crystal & symmetry & case & measured & theory & remark & volume [Å³ per atom] \\
\hline
C8H26Al2N4 & P-1, no. 2 & - & - & r²SCAN+D3(BJ) & doubtful: the cell isn't fully relaxed & 8.2 \\
C10H4N2S2 & P21/c, no. 14 & +1% isotropic strain within the (010) plane & unstrained C10H4N2S2 (P21/c): volume = 12.86 Å³/atom (293 K, diffraction) & r²SCAN+D3(BJ) & - & 12.3 \\
ordered Ge0.5Sn0.25Si0.25O2 & Pmmm, no. 47 & under uniaxial strain of +2% in the [001] direction & - & r2SCAN meta-GGA & - & 9.8 \\
1T-nickel ditelluride & - & - & volume = 22.94 Å³/atom (diffraction) & rVV10 & - & 24.0 \\
Ag2HgSiS4 & Pmn21, no. 31 & -4.5% isotropic strain within the (001) plane & - & MACE-MPA-0 (machine-learned potential) & - & 22.0 \\
MgHgSi2As4 & Aem2 & - & - & PET-OMAD-S (machine-learned potential) & - & 23.7 \\
Ba2LaRuO6 & R-3 & +1.6% uniaxial strain along [1-100] & unstrained Ba2LaRuO6 (P-1): volume = 15.59 Å³/atom (diffraction) & DFT (PBEsol) & - & 15.5 \\
Sr3MoO6 & P21/c & - & - & CHGNet 0.3.0 (machine-learned potential) & - & 15.2 \\
BWO & Aea2, no. 41 & - & Bi2WO6 (Pca21): volume = 13.55 Å³/atom (diffraction) & PET-OMat-S (machine-learned potential) & - & 14.4 \\
ordered In0.8Al0.2P0.8Sb0.2 & Imm2, no. 44 & +3% isotropic strain within the (001) plane & - & DFT-LDA & - & 26.2 \\
C13H9NSe & P212121, no. 19 & at 2 GPa & C13H9NSe (P212121) at ambient pressure: volume = 10.91 Å³/atom (163 K, diffraction) & r²SCAN+D3(BJ) & - & 9.3 \\
ordered In0.8Ga0.2P0.2Sb0.8 & R3m, no. 160 & - & - & PET-OMat-S (machine-learned potential) & - & 33.4 \\
NiAu8 & I4/mmm & -2% uniaxial strain along [100] & - & r2SCAN meta-GGA & - & 16.8 \\
Hg6Se4TeS & C222, no. 21 & - & - & r2SCAN meta-GGA & - & 30.0 \\
TiPtSe2Te2 & P3m1, no. 156 & - & - & r²SCAN+D3(BJ) & - & 24.6 \\
K2Mg2SbBi & Pmma & - & - & HSE06 hybrid DFT & - & 32.9 \\
SrAg2SnS3Se & P1, no. 1 & under uniaxial strain of -1.5% in the [010] direction & - & PET-OMat-S (machine-learned potential) & - & 25.5 \\
Tl2O & R-3m & - & volume = 22.51 Å³/atom (diffraction) & MACE-MPA-0+D3(BJ) (machine-learned potential) & - & 24.5 \\
YTiZrIr2 & I-4m2, no. 119 & - & - & PET-OMAD-S (machine-learned potential) & - & 20.2 \\
ordered PdCoSi0.75Ge0.25 & Pm, no. 6 & - & - & r2SCAN meta-GGA & - & 12.7 \\
ordered In2.5Al0.5N2As & P3m1, no. 156 & - & - & PET-OMAD-S (machine-learned potential) & - & 18.1 \\
ordered Rb1.5K0.5CaPb & Pm, no. 6 & +1% isotropic strain within the (100) plane & - & DFT (PBEsol) & - & 49.9 \\
Ta4Co3Ir3Al6 & C2, no. 5 & - & - & r2SCAN meta-GGA & - & 14.6 \\
CoNi2Ag3Al6 & Pm, no. 6 & - & - & MACE-MPA-0 (machine-learned potential) & - & 14.1 \\